First-principles data

Q: What does rSCAN give for LuGaO3 in P63/mmc?
A: The volume per atom is 12 Å³/atom.

Task: estimate the PBE+D3(BJ) result for zinc-blende InP in F-43m (+1.6% uniaxial strain along [001]) (remark: without LO-TO splitting).
Answer: highest Γ-point phonon frequency 296 cm-1
As measured, unstrained InP (zinc blende (B3), F-43m) has a highest zone-centre phonon of 306.9 cm⁻¹ (confocal micro-Raman).

Q: What does rSCAN give for Na2Zn in I4/mcm?
A: The electronic DOS in a window of about ±0.2 eV centered on the Fermi energy is 0.398 states/eV per atom.

Task: estimate the SevenNet-0 (machine-learned potential) result for YNbO4 in P4/nbm.
Answer: ΔE_f -3.1 eV per atom

Task: estimate the PBEsol result for D022 NbAl3 (+2.25% biaxial strain in the (001) plane) (remark: without LO-TO splitting).
Answer: highest Γ-point phonon frequency 328 cm-1

Q: What does PBE give for HgCuSTe in P-4m2?
A: The lowest zone-center optical phonon frequency (negative if imaginary) is 15.55 cm-1.

Task: estimate the optB88-vdW result for Mg2CdHg3O6 in P3m1 (remark: doubtful: it includes the strain energy of another functional's geometry).
Answer: ΔE_f -1.5 eV per atom

Task: estimate the PBEsol result for Hg2SSe in R-3m (on the lattice of Pb2SSe).
Answer: electronic DOS in a window of about ±0.2 eV centered on the Fermi energy 0.641 states/eV per atom and average v_F 3.830 10⁵ m/s

Task: estimate the HSE03 result for cubic Ag2O in Pn-3m.
Answer: theoretical band gap 1.0 eV
Measurements on Ag2O (Pn-3m) find a band gap of 1.2 eV (300 K).

Task: estimate the PBEsol result for MoOs2Al in Fm-3m.
Answer: volume per atom 14 Å³/atom

Task: estimate the PBE result for Ba4SrZr5O15 in Cmmm.
Answer: ρ_calc 5.907 g/cm^3, mean distance to the closest neighbouring atom 2.276 Å, a-axis length 5.965 Å, b lattice parameter 29.80 Å, lattice parameter c 4.216 Å and Sr-site bond length averaged over the 12 nearest neighbours 2.958 Å

Task: estimate the PET-OMAD-S+D3(BJ) (machine-learned potential) result for NaLiSe2 in P-3m1.
Answer: ΔE_f -0.8 eV per atom

Q: What does LAK give for Ti2CN in R-3m?
A: The theoretical band gap is 0.0 eV.

Task: estimate the PBE result for PdPtGeSi in Pm (+1.5% biaxial strain in the (001) plane).
Answer: electronic DOS in a window of about ±0.2 eV centered on the Fermi energy 0.258 states/eV per atom, ΔE vs. the undeformed cell 4.258 meV/atom and average in-plane normal stress (+ tensile, − compressive) 2.794 GPa

Task: estimate the PBEsol result for BiInO3 in Pnma (+3% biaxial strain in the (001) plane).
Answer: theoretical direct band gap 2.230 eV

Q: What does PBEsol give for CsHgAs3O6 in R3?
A: The harmonic average of the effective mass of holes over crystal directions is 0.923 m_0.

Q: What does r²SCAN give for wurtzite GeC in P63mc (started as wurtzite)?
A: The ρ_calc is 5.892 g/cm^3, the mean distance to the closest neighbouring atom is 1.976 Å, the a-axis length is 3.222 Å, the lattice parameter c is 5.305 Å and the minimum Ge–neighbor distance d_min is 1.976 Å.

Q: What does LDA give for ScN in Fm-3m?
A: The VRH Poisson's ratio is 0.192, the polycrystalline longitudinal elastic wave velocity v_l is 10.16 km s⁻¹, the aggregate shear-wave velocity V_S is 6.269 km s⁻¹ and the Debye temperature Θ_D from the average sound velocity is 931.1 K.
Measurements on it find a Debye temperature of 721 K.

Q: What does PBE give for MAX-phase Ti2CGe?
A: The electronic DOS in a window of about ±0.2 eV centered on the Fermi energy is 0.414 states/eV per atom.

Q: What does PBE give for Pt2Cu in I4/mmm (on the lattice of Co2Cu)?
A: The theoretical band gap is 0.0 eV.

Task: estimate the PBEsol result for BaCuCoAs2 in F222.
Answer: magnetization M 0.0 μB/atom

Q: What does SCAN give for ZrTa2C3 in Immm?
A: The theoretical band gap is 0.0 eV.

Q: What does MACE-MPA-0 (machine-learned potential) give for ScGa2AlO6 in P-6m2?
A: The lowest zone-center optical phonon frequency (negative if imaginary) is 77.25 cm-1.

Task: estimate the HSE06@PBE result for a 2D sheet of W3S5Se.
Answer: theoretical band gap 2.3 eV

Task: estimate the r²SCAN+rVV10 result for H2NiO2 in P-3m1 (at 2 GPa).
Answer: volume per atom 7 Å³/atom
In the lab, H2NiO2 (P-3m1) at ambient pressure shows a volume of 7.80 Å³/atom (293 K, diffraction).

Q: What does PBEsol give for HfSn3O8 in Pmmm (+3% biaxial strain in the (010) plane) (remark: doubtful)?
A: The static dielectric constant is 18.

Q: What does PBEsol give for ScHf2Nb in Pmm2 (remark: doubtful: it includes the strain energy of another functional's geometry)?
A: The ΔE_f is 0.1 eV per atom.

Task: estimate the PBE result for MgHf2Nb in Pmm2 (on the lattice of MgHf2Zr).
Answer: electronic DOS in a window of about ±0.4 eV centered on the Fermi energy 1.080 states/eV per atom

Q: What does PBEsol give for GePb3C3Sn in Pm (+2% biaxial strain in the (100) plane)?
A: The electronic DOS in a window of about ±0.2 eV centered on the Fermi energy is 0.190 states/eV per atom, the ΔE vs. the undeformed cell is 7.654 meV/atom and the average in-plane normal stress (+ tensile, − compressive) is 2.966 GPa.

Task: estimate the PBEsol result for Cu6SnPb in Pmm2.
Answer: ΔE_f 0.1 eV per atom

Q: What does PBE give for YSc2In2N5 in Cmcm?
A: The energy difference ΔE with respect to the I4mm ordered configuration is 3.952 meV/atom.

Q: What does PBEsol give for KZrPBr2 in P-6m2 (remark: without LO-TO splitting)?
A: The highest Γ-point phonon frequency is 322 cm-1.